crystal	symmetry	system	measured	functional	remark	result
Co4Rh	I4/m, no. 87	-	-	PBEsol	-	polycrystalline shear wave velocity 3.261 km s⁻¹; Debye temperature from elastic constants 484.0 K
Hf2TiS6	P-3m1	+2% biaxial strain in the (0001) plane, other dimensions held	-	DD-RSH-CAM	-	calculated minimum vertical band gap 1.762 eV
HgSb2Se2Cl2	C2/m, no. 12	(001) biaxial strain, ε = +2.4%	-	r²SCAN	-	elastic strain energy 3.839 meV/atom; mean in-plane normal stress in the tension-positive convention 0.833 GPa
HfRhPtIn	I-4m2, no. 119	-	-	r2SCAN+SOC	-	density of electronic states g(E) within roughly 0.2 eV on either side of the Fermi level 0.237 states/eV per atom; mean Fermi velocity ⟨v_F⟩ 3.493 10⁵ m/s
rhombohedral tungsten(IV) sulfide	-	-2.4% strain along [1-100], no Poisson relaxation	unstrained WS2 (P63/mmc): highest zone-centre phonon 438.3 cm⁻¹ (powder, 300 K, infrared reflectance)	GFN1-xTB (tight binding)	doubtful: it relaxed to a cell whose proportions differ from the given one's by over 8%; without LO-TO splitting	highest-frequency Γ mode without LO–TO splitting 452 cm-1
AuS2I	C222_1, no. 20	-	-	rVV10	doubtful: two programs disagree under rVV10	conduction-band effective mass 0.66 m_0
Ga2NAs	P3m1, no. 156	(11-20) biaxial strain, ε = +0.5%	-	SevenNet-0 (machine-learned potential)	-	elastic strain energy 0.192 meV/atom; mean in-plane normal stress in the tension-positive convention 0.334 GPa
Fr2KYI6	Fm-3m, no. 225	-	-	MS1	-	formation energy from the elements -1.69 eV per atom
Mn2GeSe4	Cmmm	-	-	HSE06	not the ground state; without LO-TO splitting	highest-frequency Γ mode without LO–TO splitting 261 cm-1
Cd3SeTe2	P-3m1, no. 164	-	-	LDA	-	softest optical mode frequency at q = 0 (negative if unstable) 31.89 cm-1
WGaAl2	I4/mmm, no. 139	-	-	OFR2	-	density of electronic states g(E) within roughly 0.2 eV on either side of the Fermi level 0.637 states/eV per atom; mean Fermi velocity ⟨v_F⟩ 3.813 10⁵ m/s
La3YBi4	Cmmm	+6.75% shear strain between [100] and [001]	-	HSE06	without LO-TO splitting	highest-frequency Γ mode without LO–TO splitting 161 cm-1